In the lab, unstrained Fe2AlB2 (Cmmm) shows a volume of 9.28 Å³/atom (diffraction). When Fe2AlB2 MAB phase (under uniaxial strain of +2.4% in the [100] direction) is calculated with MS-PBEl, the atomic volume is 9.2 Å3/atom.

When Pt3 V1 (Cu3Au type, Pm-3m) is measured, the saturation moment per atom is 0.0253 μB (atomically ordered). We ran PBEsol on Pt3 V1 (P63/mmc, hexagonal) (remark: doubtful: two programs disagree under PBEsol) and found that its magnetization M is 0.02 Bohr magnetons per atom.

When Ag3 As1 Se4 (P-43m, cubic) is calculated with SG4, the longitudinal sound velocity v_l (polycrystalline) is 3.436 km s⁻¹, the transverse acoustic velocity v_T in polycrystalline form is 1.268 km s⁻¹ and the Θ_D (elastic) is 146.1 K.

We ran MACE-MPA-0 (machine-learned potential) on Bi1 In1 Zr4 (Cmmm, orthorhombic) and found that its atomic volume is 22.8 Å3/atom.

When S8 Ta2 Ti1 W1 (P2/m, monoclinic) is calculated with rVV10, the ΔH_f is -1.09 eV per atom.

When Au3 Co1 (Pm-3m, cubic) (cell parameters taken from CoPt3) is calculated with PBEsol+DMFT, the largest lasting magnetic moment of any d shell in the paramagnetic regime is 1.808 μB, the largest equal-time local magnetic moment of any d shell is 1.910 μB and the quasiparticle mass renormalisation is 5.581.

We ran PET-OMat-S+D3(BJ) (machine-learned potential) on Mg1 Mn4 Se1 Te4 (R3m, rhombohedral) and found that its atomic volume is 29.7 Å3/atom.

We ran HSE06@PBE on a 2D form of ordered As2S1.5Te1.5 (remark: doubtful) and found that its valence band maximum below the vacuum level is 6.06 eV.

We ran SevenNet-0 (machine-learned potential) on ordered Hf1.5Ti0.5O (C2/m, monoclinic) and found that its bulk modulus B is 113 GPa.

Experiment gives AgAlO2 (Pna21) an optical gap of 2.8 eV (give or take 0.1, at an unstated temperature, by diffuse reflectance, on a powder). When silver aluminate (Pna21, orthorhombic) (under biaxial strain of +1% in the (001) plane) is calculated with HSE06, the calculated energy gap is 2.39 eV.

We ran BEEF-vdW on C2H6N4Se2 (P21/c, monoclinic) (3 GPa) and found that its calculated smallest direct gap is 1.083 eV.

We ran PBEsol on Ag1 As1 Pb1 S4 (I-4, tetragonal) and found that its calculated smallest direct gap is 1.329 eV.

We ran HISS on Pb3 S1 Se3 Zn1 (Cm, monoclinic) and found that its calculated smallest direct gap is 1.941 eV and its m_h* (harmonic average over directions) is 0.400 m_0.

We ran r²SCAN+D3(BJ) on Nb2 Pt1 S4 Se2 (C2/m, monoclinic) (under biaxial strain of -2.4% in the (010) plane) and found that its longest S–neighbour distance in the first coordination sphere is 2.571 Å and its lattice strain perpendicular to the (010) planes is 0.684 %.

We ran r²SCAN+D3(BJ) on C6H3F3 (C2/c) and found that its ΔH_f is -0.53 eV per atom.

When ordered Sr0.8Ca0.2O (I4/m, tetragonal) is calculated with B1WC, the calculated smallest direct gap is 4.782 eV.

When ordered InAs0.5Sb0.5 (P4/nmm, tetragonal) (geometry optimized from Pmmn) is calculated with v2-sregTM (remark: doubtful), the D(E) averaged from about 0.2 eV below to about 0.2 eV above E_F is 0.335 states/eV per atom.

We ran HSE06 on Bi2 Fe1 O6 Pb1 (R3, rhombohedral) (R3 atomic arrangement with 29% mixed pairs) and found that its calculated energy gap is 0.00 eV.

When MgLa3O (Pm-3m) is calculated with r²SCAN, the atomic volume is 26.9 Å3/atom.

We ran HSE03 on Pb2 Ti1 Zn1 (P4/mmm, tetragonal) and found that its atomic volume is 22.1 Å3/atom.

We ran MACE-MPA-0 (machine-learned potential) on K2O (Pnma) and found that its bulk modulus B is 25 GPa.

We ran r²SCAN on La4 Sb1 Se2 Si1 (Imma, orthorhombic) and found that its calculated density is 5.844 g/cm3, its ⟨d_NN⟩ is 3.112 Å, its lattice parameter along the a axis is 8.859 Å, its b is 12.53 Å, its unit cell dimension c is 8.839 Å and its average distance from the Se site to its 6 nearest neighbors is 3.113 Å.

When Ga1 Rh1 (P213, cubic) (under biaxial strain of +1% in the (001) plane) is calculated with r²SCAN, the elastic strain energy is 2.264 meV/atom and the mean biaxial stress (tension positive) is 2.756 GPa.

We ran MGGAC on Cl1 Se1 Y1 (Pmmn, orthorhombic) (remark: doubtful) and found that its m_h* (harmonic average over directions) is 0.781 m_0.

When Eu3 Sn1 Te5 Zn1 (R3m, rhombohedral) (biaxially strained by +3% in the (0001) plane, cell otherwise fixed) is calculated with HSE06, the magnetization M is 2.10 Bohr magnetons per atom.

We ran PBEsol on GaAl2P3 (Cc) (-1% uniaxial strain along [100]) and found that its calculated energy gap is 1.36 eV.

When Cl1 Er1 La2 O4 (P4/mmm, tetragonal) is calculated with r²SCAN (remark: not the ground state), the magnetization M is 0.38 Bohr magnetons per atom.

When In2Sb7 (P-31m) is calculated with rSCAN (remark: doubtful: it includes the strain energy of another functional's geometry), the ΔH_f is 0.26 eV per atom.

When IrCo3Ni (Imm2) (+1% biaxial strain in the (010) plane) is calculated with r²SCAN, the magnetization M is 0.00 Bohr magnetons per atom.

When Ag3 Sc3 Te8 V1 (R-3m, rhombohedral) is calculated with HISS (remark: doubtful), the atomic volume is 27.6 Å3/atom.

We ran PBEsol on F6 Nb1 Pb1 (Fm-3m, cubic) and found that its ΔH_f is -2.71 eV per atom.

When Cu1 V2 (Fmmm, orthorhombic) (under biaxial strain of +1.6% in the (001) plane) is calculated with WC, the D(E) averaged from about 0.2 eV below to about 0.2 eV above E_F is 0.853 states/eV per atom, the average Fermi velocity is 3.265 10⁵ m/s, the elastic strain energy is 5.618 meV/atom and the mean biaxial stress (tension positive) is 3.951 GPa.